crystal & space group & case & expt. & functional & remark & computed band-gap energy [eV] \\
\hline
Sb2SeTe2 & R3m & ε_biax = +1.6% in the (0001) plane & unstrained Sb2SeTe2 (alloy, R-3m): band gap 0.24 eV (300 K, infrared transmission) & GW (G0W0 from PBEsol) & doubtful: the gap is so narrow that the bands may be crossed or inverted & 0.1 \\
cubic HfO2 & - & - & HfO2 (phase not stated): band gap 5.6 eV (approximate, gate dielectric) & HSE06@PBE & - & 5.6 \\
SnGeSTe & R3m & shear strain of +2.25% between the [1-100] and [0001] directions & - & r2SCAN+rVV10 & - & 0.4 \\
Fe13Mn3 & P4/mmm & - & - & AM05 & - & 0.0 \\
TaOS & Cmmm & under an applied pressure of 8 GPa & - & DFT (PBEsol) & - & 0.0 \\
Fe2AlB2 & Cmmm & - & band gap 0 eV (metallic, no gap) & LDA (VWN) & - & 0.0 \\
La4CuAlO8 & C2/m & +2.4% (010) biaxial strain, out-of-plane dimension fixed & - & DFT (PBEsol) & - & 0.6 \\
NiAl2 & P-3m1 & -0.8% uniaxial deformation along [0001] & - & rev-vdW-DF2 & - & 0.0 \\
Cd2ZnO3 & Imm2 & - & - & r2SCAN+rVV10 & - & 0.2 \\
Hf2SiN4 & Cc & cell parameters taken from Ge2SiN4 & - & mBJ & - & 1.4 \\
InAuS3 & Cc & ε_biax = -0.75% in the (001) plane & - & HSE06@PBE & - & 2.0 \\
Tl2Ga2SeTe3 & Cmmm & - & - & revPBE & - & 0.5 \\
WSeTe & P3m1 & - & - & HSE06@PBE & - & 0.7 \\
Sn3GeO4 & Cm & under an applied pressure of 1 GPa & - & DFT (r2SCAN) & - & 1.6 \\
ScPS4 & I-4 & - & - & DFT (r2SCAN) & doubtful: it relaxed to a cell whose proportions differ from the given one's by over 8% & 1.9 \\
Hf3Zr2S5Te5 & P3m1 & - & - & r2SCAN+D3(BJ) & - & 0.0 \\
WMoS2Se2 & - & two-dimensional crystal & - & optB86b-vdW & - & 1.5 \\
LiMgSn & P63/mmc & - & - & revPBE+D3(BJ) & - & 0.0 \\
Pb3Si5 & Pmm2 & -0.5% uniaxial deformation along [100] & - & DFT (PBEsol) & - & 0.0 \\
PdNiAs & P-62m & - & - & optB88-vdW & - & 0.0 \\
zinc blende BP & F-43m & ε_biax = -2.4% in the (110) plane & unstrained BP (F-43m): band gap 2.1 eV & revPBE+D3(BJ) & - & 0.9 \\
K3ScF2Cl4 & I4/mmm & - & - & PBE0 & - & 6.3 \\
TaNbC2 & R-3m & ε_biax = -3% in the (0001) plane & - & r2SCAN+D3(BJ) & - & 0.0 \\
Zn4Se2STe & Pm & +1.5% biaxial strain in the (010) plane, other dimensions held & - & HSE06@PBE & - & 1.5 \\
MgCaCl4 & P2/m & - & - & HSE06@PBE & - & 6.4 \\
ScSbSe2Te & R3m & - & - & optB88-vdW & - & 0.7 \\
NbTi3O8 & P2/m & shear strain of +4.5% between the [010] and [001] directions & - & GFN1-xTB (tight binding) & - & 0.0 \\
Li6SbAsO8 & P2 & - & - & HSE06@PBE & - & 5.1 \\
anatase-type ZrO2 & - & - & ZrO2 (phase not stated): band gap 5.8 eV & revPBE & - & 4.0 \\
CaMgF4 & P4/mmm & - & - & DFT (PBE) & - & 6.1 \\
GaAlN2 & P3m1 & P3m1 atomic arrangement with 50% mixed pairs & - & HSE06@PBE & - & 4.0 \\
Ge5Si3 & P3m1 & under an applied pressure of 2 GPa & - & hybrid DFT (HSE06) & - & 0.8 \\